{"formula": "CuIn2Ni2Pd", "sg": "P-6m2", "xc": "TM", "remark": "doubtful: it includes the strain energy of another functional's geometry", "heat of formation [eV per atom]": -0.09}
{"formula": "C9H11NO3", "sg": "P1", "xc": "DFT-LDA", "mean atomic volume [A^3/atom]": 8.2, "experimental value": "volume 9.32 Å³/atom (173 K, diffraction)"}